Benchmark for antiperovskite Nd3InN (Pm-3m)

Volume. Calculations give 25.16 Å³/atom with r2SCAN+rVV10, 25.4 Å³/atom with r2SCAN and 25.61 Å³/atom with PBE. Experiment gives 24.70 Å³/atom (diffraction).